{"compound": "chlorine", "space_group": "Pbca, orthorhombic", "system": "under 6 GPa", "method": "rVV10", "remark": "doubtful: it relaxed to a cell whose proportions differ from the given one's by over 8%", "electron effective mass [electron masses]": 0.87}
{"compound": "PdSi3P4", "space_group": "I-42m", "method": "r²SCAN", "electron effective mass [electron masses]": 0.44}
{"compound": "CsRb3P2Br10", "space_group": "Pmm2, orthorhombic", "system": "under 0.5 GPa", "method": "r2SCAN+D3(BJ)", "remark": "doubtful", "electron effective mass [electron masses]": 0.59}
{"compound": "hexagonal zinc sulfide", "system": "+2.4% shear deformation between [1-100] and [11-20]", "method": "PBEsol+D3(BJ)", "electron effective mass [electron masses]": 0.16, "expt.": "unstrained ZnS (P63mc): electron mass = 0.28 m_e (experimental value quoted from Madelung's 1992 compilation)"}
{"compound": "Na2Zn2AsP", "space_group": "P-4m2, tetragonal", "method": "vdW-DF-C09", "remark": "doubtful: the gap is so narrow that the bands may be inverted", "electron effective mass [electron masses]": 0.02}
{"compound": "magnesium tetraboride", "space_group": "Pnma, orthorhombic", "system": "biaxially strained by +2.4% in the (100) plane", "method": "GLLB-SC", "electron effective mass [electron masses]": 0.46}
{"compound": "Hg2Zn5S7", "space_group": "I-4m2, tetragonal", "method": "r²SCAN", "electron effective mass [electron masses]": 0.18}
{"compound": "bismuth tantalate", "space_group": "I4_1/amd, tetragonal", "method": "LAK", "electron effective mass [electron masses]": 0.52}
{"compound": "R-niobium pentoxide", "space_group": "C2/m, monoclinic", "system": "under uniaxial strain of +2.4% in the [001] direction", "method": "GLLB-SC", "electron effective mass [electron masses]": 0.89, "expt.": "Nb2O5 (α): electron mass = 4 m_e (oxygen-deficient, n-type, Seebeck effect)"}
{"compound": "Pb3Cd2S5", "space_group": "I4/mmm, tetragonal", "system": "under biaxial strain of +1.5% in the (100) plane, other dimensions fixed", "method": "PBEsol", "electron effective mass [electron masses]": 0.25}
{"compound": "K2TlPO4", "space_group": "Imm2, orthorhombic", "system": "biaxially strained by -1.5% in the (001) plane", "method": "r2SCAN+D3(BJ)", "remark": "doubtful", "electron effective mass [electron masses]": 1.11}
{"compound": "Mg2TeSO8", "space_group": "P-4m2", "method": "PBEsol", "electron effective mass [electron masses]": 1.04}
{"compound": "Rb2InBiCl6", "space_group": "R3, rhombohedral", "method": "PBEsol", "electron effective mass [electron masses]": 0.59}
{"compound": "α-NiMoO4", "space_group": "C2/m", "system": "+1.6% biaxial strain in the (001) plane", "method": "PBEsol", "electron effective mass [electron masses]": 1.67}
{"compound": "RbMg4As3", "space_group": "P4/mmm, tetragonal", "system": "constrained to the RbMg4Sb3 lattice", "method": "r²SCAN", "electron effective mass [electron masses]": 0.16}
{"compound": "Ag2Zn2AlGaSe6", "space_group": "P1", "method": "TASK", "electron effective mass [electron masses]": 0.19}
{"compound": "Cs2SiH6", "space_group": "Fm-3m, cubic", "system": "under uniaxial strain of +2% in the [001] direction", "method": "r²SCAN", "electron effective mass [electron masses]": 0.44}
{"compound": "C3H7PO2", "space_group": "P-1, triclinic", "method": "r2SCAN+D3(BJ)", "remark": "doubtful", "electron effective mass [electron masses]": 4.64}
{"compound": "YLuTa2O8", "space_group": "I-4, tetragonal", "method": "r²SCAN", "electron effective mass [electron masses]": 1.99}
{"compound": "NaLaTi2O6", "space_group": "P4/mmm", "method": "r²SCAN", "remark": "doubtful", "electron effective mass [electron masses]": 0.66}
{"compound": "ScAl3BN5", "space_group": "Cm", "system": "on the lattice of GaAl3BN5", "method": "PBEsol", "electron effective mass [electron masses]": 0.54}
{"compound": "Sr3WO6", "space_group": "C2/m", "method": "MS2", "electron effective mass [electron masses]": 0.95}
{"compound": "NaLiSc2S4", "space_group": "P3m1, trigonal", "system": "under biaxial strain of -4.5% in the (0001) plane, other dimensions fixed", "method": "r²SCAN", "remark": "doubtful: the cell may not be fully relaxed", "electron effective mass [electron masses]": 0.66}
{"compound": "Ca2MnS3", "space_group": "C2/m, monoclinic", "method": "r²SCAN", "electron effective mass [electron masses]": 0.53}
{"compound": "C28H32CdO9", "space_group": "C2, monoclinic", "method": "rVV10", "electron effective mass [electron masses]": 2.39}
{"compound": "K2HgSnS4", "space_group": "C2", "method": "rSCAN", "electron effective mass [electron masses]": 0.36}
{"compound": "SrCu2O2", "space_group": "I4_1/amd, tetragonal", "system": "biaxially strained by -1% in the (100) plane", "method": "HLE16", "electron effective mass [electron masses]": 0.81}
{"compound": "LaSn2BiO6", "space_group": "R-3", "system": "on the lattice of LaSn2TaO6", "method": "PBEsol", "electron effective mass [electron masses]": 1.06}
{"compound": "Au2HgSiSe4", "space_group": "Pmn2_1, orthorhombic", "method": "TPSS", "electron effective mass [electron masses]": 0.37}
{"compound": "Cs3RhF6", "space_group": "C2/m", "system": "-1% uniaxial strain along [010]", "method": "PBEsol", "remark": "doubtful", "electron effective mass [electron masses]": 2.13}
{"compound": "SrAl2PtO6", "space_group": "R-3, rhombohedral", "method": "PBEsol", "remark": "doubtful", "electron effective mass [electron masses]": 2.03}
{"compound": "calomel (mercurous chloride)", "method": "r2SCAN+D3(BJ)", "electron effective mass [electron masses]": 0.59}